When CdTbKTe₃ (space group #63) is calculated with r2SCAN+rVV10, the theoretical density is 5.68 g/cm^3 and the decomposition energy ΔEd (compound minus competing phases) is 21 meV atom⁻¹.
When Cu2FeGeSe4 (space group I-42m) is calculated with hybrid DFT (HSE06) (remark: without scattering by spins), the 300 K lattice thermal conductivity (LTC) along a from the Peierls–Boltzmann equation using HSE06 is 5.91 W/(m K), the lattice thermal conductivity κb at room temperature from HSE06 BTE calculations is 5.91 W/(m K), the phonon thermal conductivity along c at room temperature from Boltzmann transport calculations with the HSE06 hybrid functional is 5.40 W/(m K), the average isotopically pure lattice thermal conductivity at room temperature (BTE, HSE06) is 5.79 W/(m K) and the lattice thermal conductivity along the most conductive direction at room temperature from the Boltzmann transport equation with HSE06 is 5.91 W/(m K).
When Al₂CoO₄ spinel is calculated with r2SCAN+U, the computed energy band gap is 4.04 eV. In the lab, Al2CoO4 (Fd-3m) shows a band gap of 3.9 eV (powder, nanostructure, diffuse reflectance).
When Zr₂Sc₃N₄ (space group #12) is calculated with DFT (r2SCAN), the theoretical density is 5.26 g/cm^3, the decomposition energy ΔEd (compound minus competing phases) is 58 meV atom⁻¹, the cohesive energy is 6.60 eV/atom and the total density of states (TDOS) at EF is 0.29 per eV per atom.
We ran DFT (r2SCAN) on Zr₉C₂N₄ (space group #165) and found that its maximum atomic magnetic moment μ_max is 0.02 Bohr magnetons, its saturation magnetisation μ_0M_s is 0.03 T and its magnitude of the spin polarisation P at the Fermi energy is 12 %.
When SnIn₄S₈ (space group #160) is calculated with r2SCAN+rVV10, the bulk modulus is 59 GPa.
We ran DFT (r2SCAN) on Ca₂NCl (space group #166) and found that its lattice contribution to the thermal conductivity at room temperature, maximized over direction (Boltzmann equation, r2SCAN functional) is 9.01 W/(m K).
When Mg2HgCdSe4 (space group I-4) is calculated with r2SCAN+rVV10, the bulk modulus is 52 GPa.
We ran r2SCAN+rVV10 on ThHf2N4 (space group Cmcm) and found that its theoretical density is 11.60 g/cm^3, its decomposition energy ΔEd (compound minus competing phases) is -46 meV atom⁻¹, its cohesive energy is 7.53 eV/atom and its total density of states (TDOS) at EF is 0.02 per eV per atom.
When TiTl₂S₄ (space group #61) is calculated with DFT (r2SCAN), the theoretical density is 5.60 g/cm^3, the decomposition energy ΔEd (compound minus competing phases) is 7 meV atom⁻¹ and the cohesive energy is 3.82 eV/atom.
When SrGe₂ (space group #164) is calculated with DFT (r2SCAN), the atomic volume is 25.4 A^3/atom. As measured, it has a volume of 25.11 Å³/atom (diffraction).
We ran DFT (r2SCAN) on Cd3Zr2O7 (space group Cmc21) and found that its atomic volume is 13.1 A^3/atom.
When a (10-11)-oriented Ta₇LuO₁₉ surface (space group #188) is calculated with DFT (r2SCAN), the E_surf is 1.41 J/m².
We ran DFT (r2SCAN) on Ga₃RuHo (space group #221) and found that its atomic volume is 17.1 A^3/atom.
When HfScN₂ (space group #123) is calculated with DFT (r2SCAN), the ΔHf is -2.11 eV/atom.
We ran G₀W₀@r2SCAN on Al₂Cu₄Mg₃ (space group #12) and found that its excited-electron lifetime at 2 eV from one-shot GW is 13.6 fs, its mean free path for inelastic scattering of 2 eV electrons at the G0W0 level is 8.9 nm, its mean free path for inelastic scattering of 5 eV electrons at the G0W0 level is 2.14 nm, its quasihole lifetime at 2 eV from one-shot GW is 13.0 fs and its inelastic mean free path (IMFP) of 2 eV holes from G₀W₀ is 6.1 nm.